According to r2SCAN+rVV10, Pb₃O₄ [Pbam] (+1% uniaxial strain along [100]) has a conduction-band effective mass of 0.53 m_0.
According to hybrid DFT (HSE06), Fe3Co3Ni [I4mm] (-1.2% biaxial strain in the (110) plane) has a net spin moment of 2.19 μB per atom.
At the DFT-PBEsol level, K₃CeSb₂S₈ [P2₁/c] shows an enthalpy of formation of -0.87 eV/atom.
At the DFT-PBEsol level, Ta₂O₅ [C2/m] (+2.4% uniaxial strain along [001]) shows a volume of 18.2 Å3/atom. When unstrained Ta2O5 (Pmmm) is measured, the volume is 12.73 Å³/atom (diffraction).
According to DFT (r2SCAN), Ta₂V₄FeIr [Pm] (+0.5% uniaxial strain along [010]) has a mean density of states in a window of roughly ±0.2 eV centred on EF of 0.630 states/eV per atom, a strain energy of 0.488 meV per atom and a longitudinal stress in uniaxial tension (+) or compression (−) of 1.950 GPa.
According to rVV10, ordered Ti₀.₅Zr₀.₅SSe [P-3m1] has an incompressibility of 38 GPa.
At the PBEsol+DMFT level, CoPdSi [P4/nmm] shows a largest screened d-shell local moment in the paramagnetic phase of 0.157 Bohr magnetons, a maximum equal-time d-shell moment of 1.373 Bohr magnetons and a quasiparticle mass enhancement 1/Z of 1.334.
At the hybrid DFT (HSE06) level, 33R-SiC shows a calculated bandgap energy of 2.92 eV. Measurements on it find a band gap of 3.0 eV (33R, 4.2 K).
At the DFT (r2SCAN) level, Ta4Pt5Pd [P4/mmm] (+3% uniaxial strain along [100]) shows a unit-cell edge length c of 19.99 Å, a ρ of 18.55 g cm⁻³, a mean NN distance of 2.784 Å, a shortest Pd–neighbor distance in the first coordination shell of 2.794 Å, a longest Pd bond length in the first coordination shell of 2.894 Å and an average strain perpendicular to the loading direction of -0.861 %.
At the MVS level, Zn2SeO [P-4m2] shows a conduction-band effective mass of 0.18 m_0.
According to rev-vdW-DF2, CuZnScO₃ [P3m1] has a volume of 10.9 Å3/atom.
According to DFT-PBEsol, Na₂SiN₂ [C2/m] has a mean distance between the silicon site and the 2 closest atoms of 1.612 Å.
At the HLE16 level, CuGaOS [P2₁/c] shows a conduction-band effective mass of 0.31 m_0.
According to PET-MAD-S 1.6 (machine-learned potential), Cu₂Si₂PBi₃ [C2] has an isotropic shear modulus μ (Hill approximation) of 14.78 GPa, a Hill-averaged Young's modulus of 40.62 GPa, a Poisson's ratio from the Hill-averaged bulk and shear moduli of 0.374, a polycrystalline longitudinal sound velocity of 3.259 km s⁻¹, a transverse sound velocity vt of the polycrystalline aggregate of 1.461 km s⁻¹ and an elastic Debye temperature θD of 167.3 K.
At the hybrid DFT (HSE06) level, kesterite Ag₂ZnSiS₄ (-4.5% biaxial strain in the (001) plane, other dimensions held) shows a calculated bandgap energy of 3.18 eV. As measured, unstrained Ag2ZnSiS4 (monoclinic, Pc) has a band gap of 3.28 eV (direct).
At the DFT (r2SCAN) level, Rh₂Pd₇ [Fmmm] (remark: doubtful) shows a min. optical phonon freq. at Γ (imag. as negative) of 114.3 cm-1.
At the r2SCAN+D3(BJ) level, CsZnP [P-6m2] (-2.4% uniaxial strain along [1-100]) shows a hole effective mass (harmonic mean over directions) of 0.278 m_0, a strain energy of 4.924 meV per atom and a longitudinal stress in uniaxial tension (+) or compression (−) of -2.368 GPa.
At the DFT-PBEsol level, TiRh4Al5 [P4/mmm] (-2.25% biaxial strain in the (001) plane, other dimensions held) shows a calculated bandgap energy of 0.00 eV.
At the hybrid DFT (HSE06) level, BaSiO3 [R-3m] (+0.75% biaxial strain in the (0001) plane) shows a calculated bandgap energy of 5.19 eV.
According to SevenNet-0 (machine-learned potential), UPdIn [P-62m] has an enthalpy of formation of -0.26 eV/atom.
According to EV93, Ti5Se6Te4 [P-3m1] has a mean density of states in a window of roughly ±0.4 eV centred on EF of 0.462 states/eV per atom.
According to evGW@r2SCAN, Pb₂ZrSnO₆ [Pmm2] has a calculated minimum vertical band gap of 4.046 eV.
According to SG4, C₆H₁₈Si₂S [C2/c] (remark: doubtful: it includes the strain energy of another functional's geometry) has an enthalpy of formation of -0.24 eV/atom.
According to DFT-PBEsol, ordered Al₀.₈Ga₀.₂Sb [I-4] (remark: without LO-TO splitting) has a highest Γ-point phonon frequency of 311 cm-1.